crystal, symmetry, case, method, calculated energy band gap [eV], observed
CHN5O3, Cc, "-2.4% uniaxial strain along [001], other dimensions held", HSE06+D3, 4.81, -
SnGe4S3Te2, "I4mm, No. 107", -, rSCAN, 0.23, -
Cu3Al, P63/mmc, -2.25% biaxial strain in the (10-10) plane, r²SCAN, 0.00, -
Ti4ReCo, "Cmmm, No. 65", -, HSE06, 0.00, -
Mn3TeO6, R-3, -, GW (G0W0@r²SCAN), 2.08, "optical gap 2.6 eV (from a plot for an indirect gap, at room temperature, by diffuse reflectance, on a powder)"
KCO2H, Cmcm, +1% biaxial strain in the (100) plane, r²SCANh, 5.77, -
BaTiSb2, Cmcm, -, HSE12, 0.00, -
InBN2, "R3m, No. 160", -, HSE06, 2.05, -